DFT results

Task: estimate the HSE06 result for barium nickelate (space group #186).
Answer: theoretical widest gap near the Fermi level 3.155 eV and theoretical gap between filled and empty levels 3.155 eV

Task: estimate the HISS result for a gallium atom occupying a tin lattice site in Hf3Sn2S2Se8 (space group #164) (substituted fraction x = 1/6) (remark: doubtful: the run may have ended in a false, metastable or unconverged electronic or spin state).
Answer: theoretical widest gap near the Fermi level 0.898 eV, theoretical gap between filled and empty levels 0.000 eV, net spin moment of the cell 0.000 μB and largest spin moment on one atom 0.079 μB

Task: estimate the HSE06 result for MgZn3S2Se2 (space group #6).
Answer: theoretical widest gap near the Fermi level 2.947 eV and theoretical gap between filled and empty levels 2.947 eV

Task: estimate the HISS result for a nickel atom occupying an indium lattice site in zinc blende indium(III) nitride (3.7% Ni doping).
Answer: theoretical widest gap near the Fermi level 1.362 eV, theoretical gap between filled and empty levels 1.362 eV, net spin moment of the cell 3 μB and largest spin moment on one atom 1.970 μB
Experimentally, undoped InN (zincblende, F-43m) has a band gap of 0.61 eV (direct).

Q: What does HSE06 give for Se substituting for At (site 2 of 3) in K4NaAt5 (space group R-3m) (1 in 15)?
A: The theoretical widest gap near the Fermi level is 2.049 eV, the theoretical gap between filled and empty levels is 1.511 eV, the net spin moment of the cell is 1 μB and the largest spin moment on one atom is 0.837 μB.

Task: estimate the evGW0@r2SCAN result for Hf substituting for Ti (site 1 of 3) in Ti5Pt5Ge2Si3 (space group Imm2) (10% Hf).
Answer: theoretical widest gap near the Fermi level 1.487 eV and theoretical gap between filled and empty levels 1.487 eV

Task: estimate the HSE06 result for a molybdenum atom occupying a tellurium lattice site (site 2 of 5) in Ga7Te10 (space group #155) (substituted fraction x = 1/20).
Answer: theoretical widest gap near the Fermi level 1.366 eV, theoretical gap between filled and empty levels 1.366 eV, net spin moment of the cell 4 μB and largest spin moment on one atom 3.303 μB

Q: What does CAM-B3LYP give for HfSiC2 (space group #26)?
A: The theoretical widest gap near the Fermi level is 3.688 eV and the theoretical gap between filled and empty levels is 3.688 eV.

Task: estimate the HSE06+D3(BJ) result for Ca2Bi2Se5 (space group #164).
Answer: theoretical widest gap near the Fermi level 1.478 eV and theoretical gap between filled and empty levels 1.478 eV

Task: estimate the r2SCAN result for neutral antisite tin on the gallium sublattice in In2Ga2SnO8 (space group #12) (39 atoms/cell).
Answer: theoretical widest gap near the Fermi level 2.155 eV and theoretical gap between filled and empty levels 0.000 eV

Q: What does HSE06 give for an indium atom occupying a zinc lattice site in zinc metasilicate ilmenite (substituted fraction x = 1/8)?
A: The theoretical widest gap near the Fermi level is 4.817 eV and the theoretical gap between filled and empty levels is 0.000 eV.

Task: estimate the r2SCAN+D3(BJ) result for a niobium atom occupying a tin lattice site (next to 4 S and 2 Te) in a sheet of Sn2S3Te (substituted fraction x = 1/12).
Answer: theoretical widest gap near the Fermi level 0.540 eV and theoretical gap between filled and empty levels 0.000 eV

Q: What does GW (G0W0@r2SCAN) give for a fluorine atom occupying an oxygen lattice site (next to 5 Li and 1 Ru) in Li3RuO4 (space group #13) (substituted fraction x = 1/16)?
A: The theoretical widest gap near the Fermi level is 1.759 eV and the theoretical gap between filled and empty levels is 1.759 eV.

Task: estimate the HSE06 result for a tantalum atom occupying a zinc lattice site (site 3 of 3) in 6H-zinc sulphide (substituted fraction x = 1/18) (remark: doubtful: the moment doesn't fit the electron count, so bands are partly filled on this k-mesh).
Answer: theoretical widest gap near the Fermi level 1.711 eV, theoretical gap between filled and empty levels 0.000 eV, net spin moment of the cell 1.5 μB and largest spin moment on one atom 0.932 μB
Measurements on undoped ZnS (6H, P63mc) find a band gap of 3.84 eV.

Task: estimate the r2SCAN result for Ba2SrS3 (space group #164).
Answer: theoretical widest gap near the Fermi level 2.618 eV and theoretical gap between filled and empty levels 2.618 eV

Q: What does RS-DDH give for a neutral sulfur-site vacancy (5-fold site) in Ba6ZrS8 (space group #225) (30 atoms/cell) (remark: doubtful: a hybrid seldom loses a moment, so this one has probably kept a false state from its start)?
A: The theoretical widest gap near the Fermi level is 3.007 eV, the net spin moment of the cell is 0.000 μB and the largest spin moment on one atom is 0.097 μB.

Task: estimate the HSE06 result for a gallium atom occupying a mercury lattice site in Cd3HgS2Se2 (space group #160) (substituted fraction x = 1/4).
Answer: theoretical widest gap near the Fermi level 0.762 eV and theoretical gap between filled and empty levels 0.000 eV

Task: estimate the HSE06 result for a neutral In vacancy (site 1 of 3) in KIn5S8 (space group C2/m) (28-atom cell).
Answer: theoretical widest gap near the Fermi level 1.749 eV and theoretical gap between filled and empty levels 0.000 eV

Task: estimate the PBEsol result for a vanadium atom occupying a silver lattice site in tetragonal AIS (substituted fraction x = 1/8) (remark: doubtful: the moment doesn't fit the electron count, so bands are partly filled on this k-mesh).
Answer: theoretical widest gap near the Fermi level 0.326 eV and theoretical gap between filled and empty levels 0.000 eV
Experiment gives undoped AgInS2 (tetragonal chalcopyrite, I-42d) a band gap of 1.87 eV.

Task: estimate the PBEsol result for a bismuth atom occupying a zinc lattice site in zinc blende ZnTe (substituted fraction x = 1/27).
Answer: theoretical widest gap near the Fermi level 0.968 eV and theoretical gap between filled and empty levels 0.000 eV
In the lab, undoped ZnTe (F-43m) shows a band gap of 2.26 eV.

Q: What does HSE06 give for a selenium atom occupying a beryllium lattice site in beta-beryllia (substituted fraction x = 1/16)?
A: The theoretical widest gap near the Fermi level is 3.262 eV and the theoretical gap between filled and empty levels is 3.262 eV.
Experiment gives undoped BeO (P63mc) a band gap of 10.6 eV.

Q: What does r2SCAN give for Be2Ge2PAs3 (space group C2)?
A: The theoretical widest gap near the Fermi level is 0.933 eV and the theoretical gap between filled and empty levels is 0.933 eV.

Q: What does PBEsol give for S substituting for Cl in GdOCl (space group P4/nmm) (1 in 8)?
A: The theoretical widest gap near the Fermi level is 2.268 eV and the theoretical gap between filled and empty levels is 0.146 eV.

Task: estimate the SCAN0 result for a cobalt atom occupying a zinc lattice site in ilmenite zinc metastannate (12.5% Co doping).
Answer: theoretical widest gap near the Fermi level 3.953 eV, theoretical gap between filled and empty levels 3.953 eV, net spin moment of the cell 3 μB and largest spin moment on one atom 2.786 μB
Experiment gives undoped ZnSnO3 (R-3) an optical gap of 3.7 eV (at an unstated temperature, by optical absorption).

Task: estimate the HSE06 result for a magnesium atom occupying an indium lattice site (site 7 of 7) in In7AlSb8 (space group #1) (substituted fraction x = 1/14).
Answer: theoretical widest gap near the Fermi level 0.564 eV and theoretical gap between filled and empty levels 0.000 eV

Task: estimate the vdW-DF2 result for Ga substituting for Sn in Cs2SnCl3Br (space group I4mm) (1 in 5).
Answer: theoretical widest gap near the Fermi level 1.258 eV and theoretical gap between filled and empty levels 0.000 eV

Task: estimate the DD-r2SCANH result for a selenium atom occupying a tellurium lattice site in SiTeI (space group #12) (8.33% Se doping) (remark: doubtful: the k-mesh, or the interpolation on it, may be too coarse).
Answer: theoretical widest gap near the Fermi level 2.362 eV and theoretical gap between filled and empty levels 2.362 eV

Q: What does HSE06 give for Cs3Ag3P2 (space group #166)?
A: The theoretical widest gap near the Fermi level is 2.137 eV and the theoretical gap between filled and empty levels is 2.137 eV.

Q: What does HSE06 give for a neutral Ag interstitial in Fr2AgAuCl6 (space group I4/mmm) (30-atom cell) (remark: doubtful: the moment doesn't fit the electron count, so bands are partly filled on this k-mesh)?
A: The theoretical widest gap near the Fermi level is 1.707 eV, the theoretical gap between filled and empty levels is 0.000 eV, the net spin moment of the cell is 0.591 μB and the largest spin moment on one atom is 0.167 μB.

Task: estimate the HSE06 result for Ga8P2As3Sb3 (space group #6).
Answer: theoretical widest gap near the Fermi level 0.363 eV and theoretical gap between filled and empty levels 0.363 eV

Q: What does HSE06 give for AgAlO2 (space group Pna21)?
A: The theoretical widest gap near the Fermi level is 2.386 eV and the theoretical gap between filled and empty levels is 2.386 eV.
Experimentally, AgAlO2 (Pna21) has a band gap of 2.95 eV (orthorhombic β).

Task: estimate the LDA result for YGaAl6N8 (space group #111).
Answer: theoretical widest gap near the Fermi level 2.626 eV and theoretical gap between filled and empty levels 2.626 eV